HgZnAc₂ in Fm-3m | DFT-PBEsol | volume: 30 Å³/atom
K₃Sb (potassium antimonide) in P6₃/mmc | DFT-r2SCAN | volume: 43 Å³/atom; vs expt.: volume = 42.02 Å³/atom (diffraction)
Cs2Co3TiF12 in C2/m | PBE+U | lattice constant a: 12.81 Å | lattice constant b: 7.383 Å | lattice constant c: 7.676 Å | β of the conventional cell: 123.8 °
Sn2GeSiO8 in Pmmm, -1% biaxial strain in the (100) plane | DFT-r2SCAN | mean electron effective mass: 0.25 m_e
Sc₂BiAlO₆ in R32 | DFT-PBE | calculated smallest direct gap: 1.720 eV
hexagonal perovskite rubidium nickel chloride, +2% uniaxial strain along [0001] | PET-OMat-S+D3(BJ) (machine-learned potential) | energy relative to the unstrained cell: 1.618 meV/atom | uniaxial stress, positive in tension: 1.072 GPa
Mo₂W₂TaC₅ in P3m1 | DFT-PBE | lattice constant a: 2.941 Å | lattice constant c: 14.25 Å | density: 12.46 g/cm³ | mean distance to the nearest neighbour: 2.201 Å | shortest distance from C to its first shell of neighbours: 2.178 Å | longest distance from C to its first shell of neighbours: 2.271 Å
InF₃ (indium fluoride) in R-3c | DFT-PBEsol | static dielectric constant: 6
Al₂NiTi in I4/mmm | DFT-PBE (remark: without LO-TO splitting) | highest zone-center phonon frequency: 341 cm-1
SrRu2As2 in I4/mmm, -3% uniaxial strain along [100], other dimensions held | WC | density of states within about 0.2 eV of the Fermi level: 0.373 states/eV per atom
Cd3ZnTe4 in P3m1 | DFT-PBE | elastic constant C13: 23.08 GPa | elastic constant C33: 69.55 GPa | elastic constant C44: 12.46 GPa
Ni₃Mn in P4/mmm | DFT-r2SCAN (remark: doubtful) | density of states within about 0.4 eV of the Fermi level: 1.159 states/eV per atom
Al₃Ru₂Rh in P-3m1, on the lattice of RhNi2Al3 | DFT-PBE | density of states within about 0.2 eV of the Fermi level: 0.486 states/eV per atom | Drude plasma energy (mean over directions): 5.891 eV | Drude plasma energy (in the basal plane): 6.005 eV | Drude plasma energy (along c): 5.656 eV | resistivity times mean free path, ρλ (mean over directions): 9.882 10⁻¹⁶ Ω m² | resistivity times mean free path, ρλ (in the basal plane): 10.03 10⁻¹⁶ Ω m²
rocksalt zirconium nitride | WC (remark: without LO-TO splitting) | highest zone-center phonon frequency: 493 cm-1
Na₃InF₆ (sodium hexafluoroindate) in Fm-3m, at 5 GPa | DFT (LDA) | volume: 13 Å³/atom
HAlO₂, 2D slab, +2.4% uniaxial strain in its plane, at right angles to a shortest lattice vector, other dimensions held | DFT-PBEsol | calculated band gap: 4.4 eV
Ta2Nb3MoC6 in P3m1 | DFT-PBEsol | volume: 11 Å³/atom
Co₂SSe in P4mm | rev-vdW-DF2 (remark: doubtful) | net magnetic moment: 0.1 μB/atom
Li3PS4 in I-42m, +2% uniaxial strain along [110] | DFT-PBEsol | calculated smallest direct gap: 2.794 eV
GaYN₂ in R-3m, on the lattice of ScGaN2 | DFT-HSE06 | calculated band gap: 2.3 eV
IrRu in P4/mmm, +0.75% shear strain between [001] and [110] | DFT-r2SCAN | density of states within about 0.2 eV of the Fermi level: 0.841 states/eV per atom | mean Fermi velocity: 7.243 10⁵ m/s
CsCl-type AgSc | vdW-DF-C09 | volume: 19 Å³/atom; vs expt.: volume = 19.86 Å³/atom (diffraction)
Pt₂Pd₂Fe₃Mn in P4mm | DFT-r2SCAN | density of states within about 0.2 eV of the Fermi level: 0.595 states/eV per atom | spin polarisation near the Fermi level: -54.96 % | largest spin moment on one atom: 4.006 μB
AlScLu₂O₆ in R3 | MACE-MPA-0 (machine-learned potential) | volume: 12 Å³/atom
Ru₂Cl₃Br₃ in Pm | DFT-PBE (remark: doubtful) | density of states within about 0.4 eV of the Fermi level: 0.604 states/eV per atom
In₂PBr in Pmn2₁, +1.5% uniaxial strain along [100] | PBE+D3(BJ) | longest distance from Br to its first shell of neighbours: 2.767 Å | mean transverse strain: -0.432 %
VBiLi₂O₆ in P4/m | DFT-r2SCAN | formation energy: -1.7 eV/atom
AsI₃ (arsenic triiodide) in R-3, +1% uniaxial strain along [1-100] | rev-vdW-DF2 (remark: doubtful) | hole mass (harmonic mean over directions): 0.964 m_e
Ga₂MoSc in Pmm2, -1% biaxial strain in the (001) plane | DFT-PBEsol | longest distance from Ga to its first shell of neighbours: 3.207 Å | strain normal to the (001) plane: 0.986 %
Ga₃Au in Pm-3n | DFT-r2SCAN (remark: doubtful) | density of states within about 0.2 eV of the Fermi level: 0.407 states/eV per atom
W₃NbSe₆Te₂ in Pm | PW91 (remark: doubtful: it includes the strain energy of another functional's geometry) | formation energy: -0.5 eV/atom
Zr₂PbSrO₆ in I-42m, +3% biaxial strain in the (001) plane, other dimensions held | DFT-PBE | calculated band gap: 3.2 eV